Simulation summary

- ordered RuGe₀.₅Si₀.₅ (Pmn2₁), (010) slab, 11.7-Å-thick slab: GGA-PBEsol calculated band gap 0.00 eV [expt.: bulk RuGe0.5Si0.5 (alloy, P213): band gap 0.2 eV (electrical transport)]